Calculated properties

## AlLi₄O₆Rh in C2
r2SCAN results
Rh magnetic moment: 0.90 μB

## MnRb₂S₃ in Cmce
r2SCAN+rVV10 results
Mn magnetic moment: 2.74 μB

## Ag6ZrF12 in R-3
r2SCAN results
Ag magnetic moment: 0.22 μB

## C₁₂H₁₀Br₂FeN₂O₆ in P2₁/c
r2SCAN+rVV10 results
Fe magnetic moment: 3.55 μB

## CrMg₆O₈V in P4/mmm
r2SCAN+U results
Cr magnetic moment: 3.22 μB
V magnetic moment: -2.19 μB

## Cr₃LaO₁₂Ti₄ in Im3̄
r2SCAN+U results
La magnetic moment: 0.04 μB
Cr magnetic moment: 3.10 μB
Ti magnetic moment: 0.23 μB

## double perovskite CrO₆OsSr₂ in R3̄
r2SCAN+U results
Cr magnetic moment: 2.28 μB
Os magnetic moment: -1.28 μB
O magnetic moment: -0.11 μB
measured: ordered moment 2.03 μB (for Cr, 2 K, neutron powder diffraction), ordered moment 0.73 μB (for Os, 2 K, neutron powder diffraction)

## CoNiRh in Imm2
r2SCAN results
Co magnetic moment: 2.15 μB
Ni magnetic moment: 0.88 μB
Rh magnetic moment: 0.89 μB

## BiCl₆CsFe in C2
r2SCAN+U+rVV10 results
Fe magnetic moment: 3.63 μB

## MgNi₇ in Fm3̄m
r2SCAN results
Mg magnetic moment: -0.04 μB

## Cr₃Ir₁₂V in P4/mmm
r2SCAN results
V magnetic moment: 0.26 μB

## MoCoP in P-62m
r2SCAN results
Co magnetic moment: 0.23 μB

## MnNb₅ in P4/mmm
r2SCAN results
Mn magnetic moment: 2.87 μB

## CaCoF₆Na₂ in P2₁/c
r2SCAN+U results
Co magnetic moment: 2.64 μB

## EuFr₂I₆Na in Fm3̄m
r2SCAN+rVV10 results
Eu magnetic moment: 6.43 μB
I magnetic moment: -0.06 μB

## CdF₁₁Np₂ in Ibam
r2SCAN+U results
Np magnetic moment: 2.19 μB

## NiPt7Cu4 in P-3m1
r2SCAN results
Ni magnetic moment: 1.09 μB

## SrEuAg2S2F2 in P4mm
r2SCAN results
Eu magnetic moment: 6.69 μB

## B₂Fe₅V₃ in P4/mbm
r2SCAN results
B magnetic moment: -0.03 μB

## MnNi₄ in Immm
r2SCAN results
Mn magnetic moment: 3.60 μB
measured: Ni0.8Mn0.2 (alloy): ordered moment 0.98 μB (for Mn, 96 K, in 20 kOe field, neutron diffuse scattering)

## ZrCo4Ga in F-43m
r2SCAN results
Zr magnetic moment: -0.34 μB
Co magnetic moment: 1.81 μB
Ga magnetic moment: 0.05 μB

## Cs2NaPuF6 in Fm-3m
r2SCAN+U results
Pu magnetic moment: 4.36 μB

## IrNi₄Sc in F4̄3m
r2SCAN results
Sc magnetic moment: -0.14 μB
Ni magnetic moment: 0.60 μB
Ir magnetic moment: 0.44 μB

## Cs2PaBr6 in Fm-3m
r2SCAN+rVV10 results
Pa magnetic moment: 0.96 μB

## RbYVCl6 in P-31c
r2SCAN+U+rVV10 results
V magnetic moment: 2.50 μB

## LaSnTa in P4/nmm
r2SCAN results
La magnetic moment: 0.23 μB
Ta magnetic moment: -0.04 μB

## CoNiO₆Sr₂ in I4/mmm
r2SCAN+U results
Ni magnetic moment: 1.11 μB
Co magnetic moment: 2.35 μB

## Ga₃RuZr₂ in P6₃/mmc
r2SCAN results
Zr magnetic moment: 0.24 μB
Ru magnetic moment: 0.05 μB

## IrNi₄V in Cmcm
r2SCAN results
V magnetic moment: -0.44 μB
Ir magnetic moment: 0.24 μB

## AsNSbSr₄ in Cmcm
r2SCAN+rVV10 results
N magnetic moment: 0.41 μB

## Br₈Li₂PuSr in P1̄
r2SCAN+U results
Pu magnetic moment: 4.04 μB

## CScY in C2/m
r2SCAN+rVV10 results
Sc magnetic moment: 0.04 μB